Simulation summary

The S_Se defect in kesterite CZTSe (1 in 20) was studied in r2SCAN (remark: doubtful: the cell may not be fully relaxed), where its cell length c equals 11.34 Å.

NiRe2O8 (nickel perrhenate) [P-3m1] was studied in r2SCAN+rVV10 (remark: doubtful), where its cell length c equals 5.979 Å. Experimentally, it has c = 6.141 Å (single crystal, 295 K, single-crystal X-ray diffraction).

Ge substituting for B in CaB2H8 [P42/m] (1 in 8) was studied in HSE06, where its cell length c equals 4.444 Å and its change in average atomic volume equals 3.949 %.

Se substituting for Cd in chalcopyrite CdSnP2 [I-42d] (25% Se) was studied in PBEsol, where its cell length c equals 11.43 Å, its average nearest-neighbor distance at the 4-coordinate dopant site equals 2.666 Å and its change in average atomic volume equals 0.290 %.